DFT results

compound	symmetry	case	method	remark	result	observed
VSe₂	-	two-dimensional crystal	DFT-PBE	-	largest spin moment on one atom 0.937 μB	-
FeCl₂	Pnn2, #34	-	optB88-vdW	-	largest spin moment on one atom 3.480 μB	FeCl2 (hexagonal, R-3m): ordered moment = 4.4 μB (for Fe, neutron diffraction)
thiospinel Sc₂MnS₄	-	-1.6% uniaxial strain parallel to [001]	PW91	-	largest spin moment on one atom 4.480 μB	unstrained Sc2MnS4 (cubic spinel, Fd-3m): ordered moment = 5.27 μB (single crystal, for Mn, 1.38 K, single-crystal neutron diffraction refinement)
WVSe₄	Cmmm, #65	-	DFT-PBE	doubtful	largest spin moment on one atom 0.643 μB	-
Mn₂ZrTiO₆	R3, #146	+1.5% uniaxial strain parallel to [11̄00]	DFT-PBEsol	-	largest spin moment on one atom 3.958 μB; energy relative to the unstrained cell 1.306 meV/atom; uniaxial stress, positive in tension 2.529 GPa	-
MnP₂FeO₆	R3, #146	under biaxial strain of -1.5% in the (0001) plane	DFT-PBE	-	largest spin moment on one atom 3.896 μB; energy relative to the unstrained cell 2.036 meV/atom; mean in-plane stress, positive in tension -1.382 GPa	-
Na5CoSO2	P4/mmm	-	revTPSS	-	largest spin moment on one atom 1.764 μB	-
Ca₂CrAs₂O₉	P2₁/m, #11	-	PBE+U	-	largest spin moment on one atom 2.240 μB	-
Ba₂MnPAs	Cmc2₁, #36	-	DFT-PBE	-	largest spin moment on one atom 3.960 μB	-
CoTa₂O₆	P4₂/mnm, #136	opposite spins on successive (001) layers	revTPSS	-	largest spin moment on one atom 2.600 μB	-
Mg₄VN₄	P4̄3m, #215	under biaxial strain of -1.2% in the (110) plane	DFT-HSE06	-	largest spin moment on one atom 1.016 μB	-
RbFeVF₆	Imma, #74	-	PBE+U	-	largest spin moment on one atom 3.780 μB	-
FeBiGaO₄	Imma, #74	-	DFT-r2SCAN	-	largest spin moment on one atom 3.650 μB	-
NaCrO₂	C2/m, #12	-	r2SCAN+rVV10	-	largest spin moment on one atom 2.821 μB	-
Rb3MnF6	I4/mmm	-	RPBE	-	largest spin moment on one atom 3.655 μB	-
Sr₃Fe₂Al₇	R3̄m, #166	-	DFT-PBE	-	largest spin moment on one atom 2.140 μB	-
CrAsSe₄	-	two-dimensional crystal, biaxially strained in plane by -1.5%	HSEsol	doubtful: the k-mesh, or the interpolation on it, may be too coarse	largest spin moment on one atom 2.949 μB	-
Sc₂Ni₅B₄	Pbam, #55	-	DFT-PBE	-	largest spin moment on one atom 0.000 μB	-
Ag₄Cr₃CoO₈	C2/m, #12	-	PBE+U	-	largest spin moment on one atom 2.950 μB	-
Cs₂CrOF₄	Cmcm, #63	-	PBE+U	-	largest spin moment on one atom 2.090 μB	-
GdAgS₂	R3m, #160	under biaxial strain of -2.4% in the (0001) plane	DFT-PBE	-	largest spin moment on one atom 6.777 μB; energy relative to the unstrained cell 7.857 meV/atom; mean in-plane stress, positive in tension -1.997 GPa	-
CsV₃SbO₉	Pmn2₁, #31	-	PBE+U	-	largest spin moment on one atom 1.090 μB	-
RbK₅Cr₂O₇	Pc, #7	-	PBE+U	-	largest spin moment on one atom 1.940 μB	-
Y₂Mn₂S₇	Fd3̄m, #227	ferromagnetic order	DFT-HSE06	-	largest spin moment on one atom 3.461 μB	-
NbW₃CrN₅	P3m1, #156	-	DFT-PBE	doubtful	largest spin moment on one atom 0.767 μB	-
A-type Eu₂O₃	-	-	DFT-r2SCAN	-	largest spin moment on one atom 5.902 μB	-
Cr2O3	R-3c	at 10 GPa	DFT-PBE	-	largest spin moment on one atom 2.467 μB	Cr2O3 (R-3c) at ambient pressure: ordered moment = 2.8 μB (for Cr, 4.2 K)
Li₃IrMn₂O₆	C2/m, #12	-	PBE+U	-	largest spin moment on one atom 4.170 μB	-
Mn₃FeCu₃O₈	P1̄, #2	-	PBE+U	-	largest spin moment on one atom 4.460 μB	-
Gd3CSb	Pm-3m	-	DFT-PBE	-	largest spin moment on one atom 6.830 μB	-
NaLaMn₂O₆	P4/mmm, #123	opposite spins on successive (001) layers	DFT-PBE	-	largest spin moment on one atom 2.659 μB	-
cubic K₂ReBr₆	-	-	DFT-r2SCAN	not the ground state	largest spin moment on one atom 2.532 μB	-